{"compound": "RbBr (rubidium bromide)", "system": "slab cut parallel to the (001) plane, about 10 Å thick, with Cs for the outermost Rb", "method": "DFT-PBEsol", "ionization energy [eV]": 5.5}
{"compound": "PtS2", "space_group": "P-3m1", "system": "sheet, 2 layers", "method": "DFT-HSE06", "ionization energy [eV]": 6.1}
{"compound": "Mg2HgSeTe2", "space_group": "Imm2, #44", "system": "(100) face, 4.5 Å film", "method": "PBEsol+D3", "ionization energy [eV]": 5.6}
{"compound": "corundum-type indium oxide", "space_group": "R-3c, #167", "system": "(0001) face, 7.4 Å film", "measured": "In2O3 (Ia-3): ionisation energy 8.15 eV", "method": "DFT-r2SCAN", "ionization energy [eV]": 6.7}
{"compound": "ilmenite sodium antimonate", "system": "(10-11) face, 18.0 Å film", "method": "PBE0@PBE", "ionization energy [eV]": 8.1}
{"compound": "TlAs", "system": "slab cut parallel to the (110) plane, about 9 Å thick", "method": "DFT-PBEsol", "ionization energy [eV]": 4.7}
{"compound": "LiOH (lithium hydroxide)", "system": "neutral Va_O in a sheet, 24-atom cell", "method": "DFT-PBE", "remark": "doubtful", "ionization energy [eV]": 4.9}
{"compound": "KI", "space_group": "Pm-3m", "system": "(110) surface, 6.1 Å film", "measured": "KI (Fm-3m): ionisation energy 7.3 eV (photoemission threshold)", "method": "DFT-PBE", "ionization energy [eV]": 5.1}
{"compound": "CuPt-ordered GaP0.5As0.5", "system": "(11-20) face, 3.9 Å film", "method": "DFT-PBE", "ionization energy [eV]": 5.4}
{"compound": "wurtzite boron phosphide", "system": "(10-10) face, 13.8 Å film", "method": "DFT (LDA)", "ionization energy [eV]": 5.2}
{"compound": "SrFI", "system": "ultrathin sheet", "method": "DFT-PBEsol", "ionization energy [eV]": 6.7}
{"compound": "ordered ZnS0.5Se0.5", "space_group": "P3m1, #156", "system": "(11-20) face, 5.9 Å film", "method": "PBE+D3(BJ)", "ionization energy [eV]": 6.1}
{"compound": "ZnSe (zinc selenide)", "system": "(110) face, 8.1 Å film", "measured": "ionisation energy 6.82 eV ((110) face, photothreshold)", "method": "DFT-HSE06", "ionization energy [eV]": 6.4}
{"compound": "β-NbNO", "system": "(001) face, 5.1 Å film", "method": "PBE0@PBE", "ionization energy [eV]": 7.9}
{"compound": "GeSiO4", "space_group": "C2/m", "system": "(100) surface, 8.7 Å film", "method": "PBEsol+D3(BJ)", "ionization energy [eV]": 6.2}
{"compound": "Ti2N2O", "space_group": "Cmc21", "system": "(110) surface, 20.5 Å film", "method": "DFT-PBEsol", "ionization energy [eV]": 4.7}
{"compound": "O1-NiO2", "space_group": "P-3m1", "system": "sheet, 1 layer", "method": "LDA+U", "ionization energy [eV]": 9.0}
{"compound": "ZrHfSr2O6", "space_group": "I4/m, #87", "system": "(100) face, 11.5 Å film", "method": "DFT-PBEsol", "ionization energy [eV]": 6.0}
{"compound": "rhombohedral boron nitride", "system": "ultrathin sheet, 1 layer", "method": "r2SCAN+rVV10", "ionization energy [eV]": 6.0}
{"compound": "ZnCaO2", "space_group": "R-3m, #166", "system": "(11-20) face, 6.4 Å film", "method": "DFT-PBEsol", "ionization energy [eV]": 4.2}
{"compound": "CdTe (cadmium telluride)", "system": "(110) face, 14.0 Å film", "measured": "ionisation energy 5.78 eV ((110) face)", "method": "HSE06@PBE", "ionization energy [eV]": 5.7}
{"compound": "pyrite FeS2", "space_group": "Pa-3", "system": "(001) surface, 8.0 Å film", "method": "PW91", "remark": "doubtful", "ionization energy [eV]": 4.9}
{"compound": "ZnHg2Te3", "space_group": "Imm2, #44", "system": "(010) face, 20.6 Å film", "method": "DFT-PBEsol", "ionization energy [eV]": 5.0}
{"compound": "PbSnO2", "space_group": "P4/nmm, #129", "system": "ultrathin sheet, 2 layers", "method": "DFT-r2SCAN", "ionization energy [eV]": 5.6}
{"compound": "MoSeTe", "space_group": "P6_3mc, #186", "system": "ultrathin sheet, 1 layer", "method": "rev-vdW-DF2", "remark": "doubtful", "ionization energy [eV]": 5.0}
{"compound": "HgCd2STe2", "space_group": "Imm2, #44", "system": "(010) face, 4.5 Å film", "method": "HSE06@PBE", "ionization energy [eV]": 5.8}
{"compound": "GaInSeTe", "system": "neutral Va_Te in a sheet, 36-atom cell", "method": "DFT-PBEsol", "remark": "doubtful", "ionization energy [eV]": 5.2}
{"compound": "AuNa2KO2", "space_group": "Pnnm, #58", "system": "(001) face, 7.9 Å film", "method": "DFT-PBE", "ionization energy [eV]": 3.0}
{"compound": "MoSTe", "space_group": "R3m, #160", "system": "ultrathin sheet, 2 layers", "method": "RPBE", "remark": "doubtful", "ionization energy [eV]": 3.3}
{"compound": "ordered W0.5Mo0.5Se2", "space_group": "Pmmn, #59", "system": "ultrathin sheet, 1 layer", "method": "r2SCAN+D3(BJ)", "ionization energy [eV]": 5.4}
{"compound": "ordered GaTe0.5Se0.5", "space_group": "P3m1, #156", "system": "ultrathin sheet, 1 layer", "method": "DFT (LDA)", "remark": "doubtful", "ionization energy [eV]": 5.5}
{"compound": "Lu2O3 (lutetium oxide)", "system": "slab cut parallel to the (0001) plane, about 12 Å thick, with Se for the outermost O", "method": "LAK", "ionization energy [eV]": 6.3}